Computed values

Formula  Space group  System  lab value  Method  Remark  Highest Γ-point phonon frequency [1/cm]
Y<sub>6</sub>BiO<sub>12</sub>  R-3  -3% (11-20) biaxial strain  -  GGA-PBEsol  without LO-TO splitting  652
LiCu2Si  Fm-3m  at 20 GPa  -  PET-OMAD-S (machine-learned potential)  without LO-TO splitting  531
SeAt  P-1  -  -  rVV10  without LO-TO splitting  214
CaMo<sub>2</sub>O<sub>4</sub>  I4<sub>1</sub>/amd  -  -  GGA-PBEsol  without LO-TO splitting  590
ZnAl2O4 spinel  Fd-3m  -0.75% uniaxial strain along [110]  unstrained ZnAl2O4 (Fd-3m): highest zone-centre phonon 758 cm⁻¹ (single crystal, Raman)  r²SCAN  without LO-TO splitting  784
Cd<sub>2</sub>MgS<sub>2</sub>Te  Imm2  -  -  DFT-LDA  without LO-TO splitting  357
Zr<sub>2</sub>ZnN  Cmcm  -  -  r²SCAN  without LO-TO splitting  537
alpha-tungsten carbide  -  +4.5% shear deformation between [0001] and [11-20]  -  GGA-PBEsol  without LO-TO splitting  667
Al<sub>2</sub>TeSe<sub>4</sub>  I4/m  -  -  DFT-LDA  without LO-TO splitting  410
Sr<sub>2</sub>ZnS<sub>2</sub>F<sub>2</sub>  P-4m2  -  -  DFT-LDA  without LO-TO splitting  369
BeCdSeTe  Pmm2  +1% (100) biaxial strain  -  HISS  without LO-TO splitting  471
Ru2CuAl3  Cmmm  -  -  GGA-PBEsol  without LO-TO splitting  391
VCo<sub>3</sub>Al<sub>2</sub>  P4/mmm  -  -  GGA-PBEsol  without LO-TO splitting  372
strontium carbonate  R3m  uniaxially strained by -1.5% along [0001]  unstrained SrCO3 (Pnma): highest zone-centre phonon 1546 cm⁻¹ (298 K, Raman spectroscopy)  r²SCAN  without LO-TO splitting  1436
ordered Mg<sub>0.5</sub>Cd<sub>0.5</sub>S  P3m1  uniaxially strained by -2% along [1-100]  -  GGA-PBEsol  without LO-TO splitting  332
Cd<sub>3</sub>Hg<sub>3</sub>Se<sub>2</sub>Te<sub>4</sub>  Cm  uniaxially strained by -1.2% along [010]  -  r²SCAN  without LO-TO splitting  174
CdIn2Te2Se2  C2  -  -  DFT-LDA  without LO-TO splitting  203
Sn2PtS3Se3  Cm  +2% biaxial strain in the (001) plane, other dimensions held  -  r2SCAN+rVV10  without LO-TO splitting  320
BaSrCu2S2F2  P4mm  -  -  r²SCAN  without LO-TO splitting  310
Sc2GaAl  Pmma  -  -  GGA-PBEsol  without LO-TO splitting  340
V2S3Te  P3m1  on the lattice of Ge2S3Te  -  r2SCAN+rVV10  without LO-TO splitting  340
thionyl dichloride  P2<sub>1</sub>/m  -  -  HSE06+D3(BJ)  without LO-TO splitting  1273
TiMnIrNi  Pmmm  -  -  MACE-MPA-0 (machine-learned potential)  not the ground state; without LO-TO splitting  274
Ag<sub>2</sub>PbBr<sub>4</sub>  C2/m  -0.75% (010) biaxial strain  -  GGA-PBEsol  without LO-TO splitting  162